DFT results

Crystal  Symmetry  System  Method  Result  observed
Ca2LaInS4  P2/m  -2.4% biaxial strain in the (001) plane  r²SCAN0  computed smallest direct gap 1.795 eV  -
InGaAsSb  P4/mmm  at 1.5 GPa  GGA-PBEsol  electronic density of states near the Fermi level (within about 0.2 eV) 0.534 states/eV per atom; ⟨vF⟩ 8.453 10⁵ m/s  -
Y5N  R-3m  uniaxial strain ∥ [1-100]: -2.25%, transverse dimensions constant  r²SCAN  mean nearest-neighbour distance 2.942 Å; shortest Y nearest-neighbour distance 2.406 Å; distance from Y to its farthest first-shell neighbor 3.771 Å  -
B1 KBr  -  ε_[111] = -3%, uniaxial  G0W0+BSE  Eb (lowest direct exciton) 0.792 eV; energy of the first bright exciton 6.515 eV; RI at 589 nm (incl. excitons) 1.672  unstrained KBr (Fm-3m): exciton binding energy = 0.7 eV (tightly bound (Frenkel) exciton), refractive index = 1.56 (at 587.6 nm, 295 K)